Simulation summary

Within HSEsol, Pt2Cu5Ni (space group I4/mmm) is found to have an atomic volume of 12 Å³/atom. Within DFT-LDA, CsLiMgS2 (space group I-4m2) is found to have an atomic volume of 23 Å³/atom. Ca2PtSe (space group P4/mmm) was studied in r2SCAN meta-GGA, where its atomic volume equals 26 Å³/atom. Zr4N (space group Cmmm) was studied in r²SCAN+rVV10, where its atomic volume equals 19 Å³/atom. Within DFT-LDA, LuGeTe (space group P4/nmm) is found to have an atomic volume of 22 Å³/atom. BaCu2SiTe3Se (space group Cm) was studied in SevenNet-l3i5 (machine-learned potential), where its atomic volume equals 29 Å³/atom. Measurements on unstrained Li2O (Fm-3m) find a volume of 8.22 Å³/atom (diffraction). Within rigid-ion Morse (force field), anticotunnite lithia (-1% uniaxial deformation along [010]) is found to have an atomic volume of 8 Å³/atom. MgAl2TiO6 (space group R3) was studied in rigid-ion Morse (force field), where its atomic volume equals 9 Å³/atom.